Calculated properties

Task: estimate the hybrid DFT (HSE06) result for LaNi2Si (space group Pmmn).
Answer: atomic volume 17.3 Å³ per atom
Measurements on LaNi2Si (R-3m) find a volume of 17.63 Å³/atom (293 K, diffraction).